First-principles data

compound & symmetry & system & functional & remark & result & experimental value \\
\hline
Te & Pm-3m & at 6 GPa & vdW-DF3-opt2 & - & volume 29.4 Å³/atom & Te (P3121) at ambient pressure: volume 33.99 Å³/atom (diffraction) \\
hexagonal Mg₂Ag₃Cd₃ & No. 187 & - & r2SCAN+rVV10 & - & electronic density of states near the Fermi level (within about 0.2 eV) 0.297 states/eV per atom & - \\
V2FeC2 & Cmc21 & - & DFT (PBEsol) & - & formation energy -0.29 eV per atom & - \\
tetragonal VMnPd₆ & No. 123 & at 10 GPa & DFT (PBEsol) & - & elastic stiffness constant C13 209.3 GPa; elastic stiffness constant C33 328.0 GPa; elastic stiffness constant C44 143.4 GPa; largest atomic spin magnetic moment 3.895 Bohr magnetons; Voigt-Reuss-Hill Poisson ratio ν_VRH 0.324; polycrystalline P-wave velocity 5.797 km s⁻¹ & - \\
tetragonal BaLaTi₂S₅ & No. 123 & - & PBEsol+DMFT & - & largest long-lived d-shell local moment in the paramagnetic state 0.270 Bohr magnetons; instantaneous d-shell moment (maximum over sites) 1.570 Bohr magnetons; mass enhancement m*/m 1.362 & - \\
orthorhombic ZrTe₃ & No. 63 & at 4.5 GPa & DFT (LDA) & - & electronic density of states near the Fermi level (within about 0.2 eV) 0.298 states/eV per atom & - \\
SrCuIn3 & I4mm & - & HSEsol & - & theoretical band-gap energy 0.00 eV & - \\
tetragonal WCoNi₆ & No. 123 & - & DFT (r2SCAN) & - & D_calc 11.05 g/cm3; average nearest-neighbour interatomic distance 2.501 Å; cell length a 3.567 Å; c-axis lattice parameter 7.026 Å; avg. NN distance at the Co site (12 neighbors) 2.506 Å & - \\
HfZrS₂Te₂ & - & 2D form, +1.5% uniaxial strain in its plane, at right angles to a shortest lattice vector, other dimensions held & DFT (r2SCAN) & doubtful: the k-mesh, or the interpolation on it, may be too coarse; without LO-TO splitting & highest Γ-point phonon frequency 299 cm-1 & - \\
B1 CdS & - & - & hybrid DFT (HSE06) & - & theoretical lowest direct bandgap 2.972 eV & CdS (P63mc): band gap 2.42 eV \\
AuTaBr6 & R-3 & at 4 GPa & DFT (PBEsol) & doubtful & directional harmonic mean hole mass ⟨1/mh*⟩⁻¹ 0.440 m_0 & - \\
tetragonal HfScIr₂ & No. 131 & +3.6% uniaxial strain along [100], other dimensions held & hybrid DFT (HSE06) & doubtful: the cells may differ in a second way, such as a distortion that only some of them made, so their differences needn't come from the stated change & electronic density of states near the Fermi level (within about 0.4 eV) 0.520 states/eV per atom & - \\
P3Se4 & R-3m & - & r2SCAN+rVV10 & - & D_calc 4.746 g/cm3; average nearest-neighbour interatomic distance 2.565 Å; cell length a 3.726 Å; c-axis lattice parameter 35.70 Å; avg. NN distance at the P site (6 neighbors) 2.620 Å & - \\
triclinic AgAlIBr₃ & No. 1 & - & DFT (r2SCAN) & - & formation energy -1.07 eV per atom & - \\
monoclinic In₄P₂BiSb & No. 6 & Pm order with 50% unlike pairs & hybrid DFT (HSE06) & doubtful: it includes the strain energy of another functional's geometry & ΔE vs. Pmm2 order 1.515 meV per atom & - \\
tetragonal HgS & No. 136 & - & DFT (r2SCAN) & - & volume 27.5 Å³/atom & HgS (F-43m): volume 25.05 Å³/atom (diffraction) \\
orthorhombic IrNO₂F₆ & No. 65 & - & HSE06+D3 & - & magnetic moment per atom 0.20 μB/atom & - \\
TiNbN & P4/nmm & - & rSCAN & - & theoretical band-gap energy 0.00 eV & - \\
monoclinic Bi₄SSeTe₄ & No. 8 & - & r2SCAN+rVV10 & - & electron band mass 0.17 m_0 & - \\
rhombohedral CsTcBr₆ & No. 166 & - & PET-MAD-S 1.6 (machine-learned potential) & - & volume 34.7 Å³/atom & - \\
tetragonal ZrAgSn & No. 139 & - & DFT (r2SCAN) & - & formation energy -0.35 eV per atom & - \\
monoclinic VAu₂Ag₆ & No. 12 & - & DFT (r2SCAN) & not the ground state & volume 17.2 Å³/atom & - \\
tetragonal TiMnSb & No. 129 & - & DFT (r2SCAN) & - & cell length a 4.122 Å; c-axis lattice parameter 6.059 Å; D_calc 7.244 g/cm3; average nearest-neighbour interatomic distance 2.567 Å & - \\
orthorhombic Y₂TiNb₃Ge₄ & No. 21 & - & DFT (r2SCAN) & - & volume 19.4 Å³/atom & - \\